According to PBE, YAl2GaN4 (Cmmm) (+4.5% biaxial strain in the (010) plane, other dimensions held) has a mean distance to the nearest neighbour of 2.133 Å, a shortest distance from N to its first shell of neighbours of 2.035 Å and a longest distance from N to its first shell of neighbours of 2.357 Å.
According to PBE, AgAlTe2 (I-42d) (+1.5% biaxial strain in the (001) plane) (remark: doubtful) has a static permittivity of 11.1.
According to r2SCAN+rVV10, tin(II) iodide (Pnma, no. 62) has a mean electron mass of 0.51 electron masses.
At the rSCAN level, LiHf5 (P-62m, no. 189) (remark: doubtful: it includes the strain energy of another functional's geometry) shows an energy of formation of 0.20 eV per atom.
According to r2SCAN+D4, In2GaAs3 (P3m1, no. 156) has an energy of formation of -0.37 eV per atom.
At the PBE level, NaLiTa2O6 (R32, no. 155) (+1.5% uniaxial strain along [1-100]) (remark: doubtful) shows a hole mass (harmonic mean over directions) of 2.500 m_e.
According to HSE03, a nanosheet of InGaSe3 (remark: doubtful) has an ionization potential of 6.66 eV.
According to LDA, MnFe2Ni5 (C222) (+3% biaxial strain in the (001) plane, other dimensions held) has a net moment of 1.45 μB per atom.
At the PET-OMAD-S+D3(BJ) (machine-learned potential) level, InGa4As2Sb3 (I-4m2, no. 119) shows an elastic constant C44 of 31.69 GPa, a Poisson's ratio (Hill average) of 0.305, a Vickers hardness (empirical estimate) of 3.820 GPa, a longitudinal speed of sound in a polycrystal of 3.962 km/s, a transverse speed of sound in a polycrystal of 2.099 km/s and an elastic Debye temperature of 234.9 K.
At the SevenNet-l3i5+D3(BJ) (machine-learned potential) level, WMoS2Se2 (P3m1, no. 156) shows a volume of 18.4 Å³ per atom.
At the PBEsol level, InGaAlSb3 (P3m1, no. 156) shows a lattice constant a of 4.438 Å, a lattice constant c of 10.85 Å, a density of 5.176 g/cm³, a mean distance to the nearest neighbour of 2.683 Å, a shortest distance from Sb to its first shell of neighbours of 2.643 Å and a longest distance from Sb to its first shell of neighbours of 2.817 Å.
According to PBE, CsNaCl2 (R-3m, no. 166) (remark: without LO-TO splitting) has a top optical phonon of 154 cm⁻¹.
At the PBE level, S (Pmma) shows a bulk modulus of 17 GPa. Experimentally, S (Fddd) has a bulk modulus of 7.8 GPa (298 K).
At the PBEsol level, B2 IrAl (Pm-3m, no. 221) shows a volume of 13.4 Å³ per atom.
At the PBEsol level, V2STe2 (P-6m2, no. 187) shows a net moment of 0.24 μB per atom.
At the HSE06@PBE level, InGaSe2 (P63mc, no. 186) shows a theoretical band gap of 1.06 eV.
At the PBE level, zinc-blende indium nitride (-0.8% biaxial strain in the (001) plane) shows a volume of 16.2 Å³ per atom. As measured, unstrained InN (P63mc) has a volume of 15.39 Å³/atom (diffraction).
According to PET-OMat-S (machine-learned potential), Rb5CuSe3 (P-62m, no. 189) (+3% biaxial strain in the (11-20) plane) has a volume of 42.5 Å³ per atom.
At the PET-OMat-S (machine-learned potential) level, Mn2Co2N (P4/mmm, no. 123) shows a bulk modulus of 144 GPa.
At the PBEsol level, Sr2TiSnO6 (I4/m, no. 87) (+2.4% biaxial strain in the (001) plane) (remark: doubtful) shows a hole mass (harmonic mean over directions) of 1.605 m_e.
According to HSE06@PBE, a nanosheet of zirconium diselenide has an electron affinity of 4.68 eV.
According to Stillinger-Weber (force field), Hg2SSe (R3m, no. 160) has a volume of 26.6 Å³ per atom.
According to EAM (force field), PdNi2 (P-3m1) has a volume of 12.5 Å³ per atom.
According to MACE-MPA-0 (machine-learned potential), V2TaMoP4 (P-6m2, no. 187) has a shear modulus (Hill average) of 128.3 GPa, a Young's modulus (Hill average) of 320.2 GPa, an elastic constant C11 of 339.6 GPa, an elastic constant C12 of 126.5 GPa, an elastic constant C13 of 147.4 GPa and an elastic constant C33 of 392.3 GPa.
According to HSE06, macedonite (lead titanate) (+3% uniaxial strain along [001]) has a theoretical band gap of 2.98 eV.
At the PBEsol level, TiTaVSi6 (P2, no. 3) (+1% uniaxial strain along [010]) shows a volume of 13.7 Å³ per atom.
According to PBE, MoRu3 (P3m1, no. 156) (+3% uniaxial strain along [0001]) has a volume of 14.5 Å³ per atom.
At the GFN1-xTB (tight binding) level, hexagonal gallium nitride (+1.6% biaxial strain in the (10-10) plane) shows a lowest optical phonon at the zone centre (negative if imaginary) of 98.09 cm⁻¹.
According to GW (G₀W₀@PBE), In2AlP2As (P3m1, no. 156) has a theoretical band gap of 1.37 eV.
According to PBEsol, Co2RhNiP2 (P-62m, no. 189) (remark: doubtful) has a density of states within about 0.4 eV of the Fermi level of 0.809 states/eV per atom and a spin polarisation near the Fermi level of -38.75 %.
At the PBEsol level, zinc-blende gallium phosphide (F-43m, no. 216) shows a theoretical smallest direct gap of 1.786 eV. Experiment gives GaP (F-43m) a smallest direct gap of 2.9 eV (300 K).
At the PBEsol level, L10 PdZn (P4/mmm) shows an energy of formation of -0.57 eV per atom.